DFT results

TaNbO5 [I4mm] / WC / volume: 18.9 Å³ per atom
Pt5Ni3Ge2Si6 [Pm], +2.4% [100] uniaxial strain / DFT (r2SCAN) / volume: 14.3 Å³ per atom
GaGeSiO6 [P2], -0.75% biaxial strain parallel to (010) / MACE-MPA-0 (machine-learned potential) / volume: 16.6 Å³ per atom
LaCo7O12 [Im-3] / PBE+U / volume: 9.4 Å³ per atom
PdNiGeSi [Pmn2_1], -0.5% biaxial strain parallel to (100) / DFT (r2SCAN) / volume: 14.1 Å³ per atom
Au5CuSn6 [P-3m1] / DFT (r2SCAN) / volume: 22.2 Å³ per atom
zinc-blende GaAs, -2% biaxial strain parallel to (001) / SevenNet-0 (machine-learned potential) / volume: 23.3 Å³ per atom; vs experimental value: unstrained GaAs (F-43m): volume = 22.59 Å³/atom (diffraction)
Zr2N2O [P21/m], +1.5% biaxial strain in the (001) plane / DFT (PBE) / volume: 13.2 Å³ per atom
ordered Ga0.2Sc0.8N [I4/m] / optB88-vdW / volume: 11.2 Å³ per atom
Cu2InGaO4 [Pnnm], +2% biaxial strain parallel to (100) / PET-OMat-S+D3(BJ) (machine-learned potential) / volume: 12.8 Å³ per atom
NiSe [R3m] / rev-vdW-DF2 / volume: 15.9 Å³ per atom; vs experimental value: NiSe (P63/mmc): volume = 15.55 Å³/atom (diffraction)
chalcopyrite AgGaTe2 / DFT (PBEsol) / volume: 29.8 Å³ per atom; vs experimental value: volume = 29.51 Å³/atom (diffraction)
PtCu2 [P-3m1], +0.5% biaxial strain parallel to (0001) / revPBE / volume: 13.8 Å³ per atom
zinc-blende ZnSe [F-43m] / DFT (PBEsol) / volume: 22.4 Å³ per atom; vs experimental value: volume = 22.76 Å³/atom (diffraction)
Sn3S4Se2 [P3m1] / PBE+D3(BJ) / volume: 23.4 Å³ per atom
GaAl2N3 [C222], external pressure of 5 GPa / PET-OMat-S+D3(BJ) (machine-learned potential) / volume: 10.5 Å³ per atom
ZnCdSeTe [P3m1] / DFT (PBEsol) / volume: 28.1 Å³ per atom
paraelectric LiNbO3, -0.5% biaxial strain parallel to (11-20) / PET-OMAD-S (machine-learned potential) / volume: 10.5 Å³ per atom; vs experimental value: unstrained LiNbO3 (R-3c): volume = 10.29 Å³/atom (diffraction)
ordered Si2.5Ge0.5N4 [Pm], -1.5% biaxial strain parallel to (001) / DFT (PBE) / volume: 10.7 Å³ per atom
In3P2As [Cm] / DFT (PBEsol) / volume: 26.3 Å³ per atom
periclase (MgO), -2.4% [111] uniaxial strain / DFT-LDA / volume: 8.9 Å³ per atom; vs experimental value: unstrained MgO (Fm-3m): volume = 9.35 Å³/atom (300 K, diffraction)
TiTaC2 [R-3m], +1% biaxial strain in the (0001) plane / SevenNet-0 (machine-learned potential) / volume: 10.8 Å³ per atom
VZr [Pm-3m], +2.4% [001] uniaxial strain / MACE-MPA-0 (machine-learned potential) / volume: 18.7 Å³ per atom
marcasite FeS2 [Pnnm], -1% biaxial strain parallel to (001) / DFT (PBE) / volume: 13.4 Å³ per atom; vs experimental value: unstrained FeS2 (Pnnm): volume = 13.61 Å³/atom (diffraction)